Q: What does PET-OMAD-S (machine-learned potential) give for zinc-blende Sn0.5Ge0.5 ((001) biaxial strain, ε = +3%) (remark: without LO-TO splitting)?
A: The ω_max(Γ) is 220 cm-1.

Q: What does DFT-PBEsol give for a free-standing 2D crystal of MoVS3Te (in-plane εxx = εyy = +1.2%)?
A: The mean nearest-neighbor separation is 2.413 Å, the thickness between the outermost atoms is 3.365 Å, the minimum first-shell distance around Te is 2.694 Å and the longest Te–neighbour distance in the first coordination sphere is 2.705 Å.

Q: What does DFT-PBE give for LaNi5In (space group P63/mmc)?
A: The cell length a is 4.945 Å and the lattice parameter c is 19.93 Å.
As measured, it has a = 4.957, c = 19.969 Å (single crystal, single-crystal X-ray diffraction).

Task: estimate the SevenNet-l3i5 (machine-learned potential) result for IrRh3 (space group P-6m2).
Answer: average volume per atom 14.4 Å³/atom

Q: What does DFT-PBE give for MnFePtCo (space group P4mm)?
A: The net spin moment is 2.15 μB/atom.

Q: What does DFT-r2SCAN give for RuPtNi2Ge4 (space group Pm) (+1.2% biaxial strain in the (001) plane)?
A: The electronic density of states near the Fermi level (within about 0.2 eV) is 0.268 states/eV per atom.

Q: What does RPBE give for ZrTi3Si8 (space group C222)?
A: The electronic density of states near the Fermi level (within about 0.4 eV) is 0.355 states/eV per atom.

Task: estimate the DFT-r2SCAN result for ScP2 (space group P6/mmm).
Answer: electronic density of states near the Fermi level (within about 0.2 eV) 0.439 states/eV per atom and Fermi velocity averaged over the Fermi surface 8.866 10⁵ m/s

Q: What does DFT-PBE give for ordered Hf0.25Zr0.75N (space group P4/mmm) ((001) biaxial strain, ε = -2.4%)?
A: The average volume per atom is 11.6 Å³/atom.

Q: What does DFT-PBEsol give for fluorite CdF2 (space group Fm-3m) (-2.4% biaxial strain in the (001) plane)?
A: The average volume per atom is 12.6 Å³/atom.
Experiment gives unstrained CdF2 (Fm-3m) a volume of 13.03 Å³/atom (diffraction).

Q: What does DFT-PBEsol give for NaLaTi2O6 (space group I-42m)?
A: The me* is 0.70 mₑ.

Q: What does DFT-PBEsol give for NbWAl10 (space group R-3)?
A: The average volume per atom is 15.6 Å³/atom.

Q: What does DFT-PBE give for Cr2HF (space group P-4m2) (at 1.5 GPa) (remark: not the ground state)?
A: The net spin moment is 1.32 μB/atom.

Q: What does DFT-r2SCAN give for Al5P4As (space group I-4) (-2% biaxial strain in the (001) plane)?
A: The average volume per atom is 20.6 Å³/atom.

Task: estimate the DFT-PBEsol result for rock-salt vanadium monoxide (space group Fm-3m) ((110) biaxial strain, ε∥ = +3%, ε⊥ = 0) (remark: doubtful).
Answer: energy relative to the unstrained structure 18.87 meV atom⁻¹

Q: What does DFT-PBEsol give for Lu3InN4 (space group C2/c) (remark: doubtful)?
A: The E_form is -1.39 eV/atom.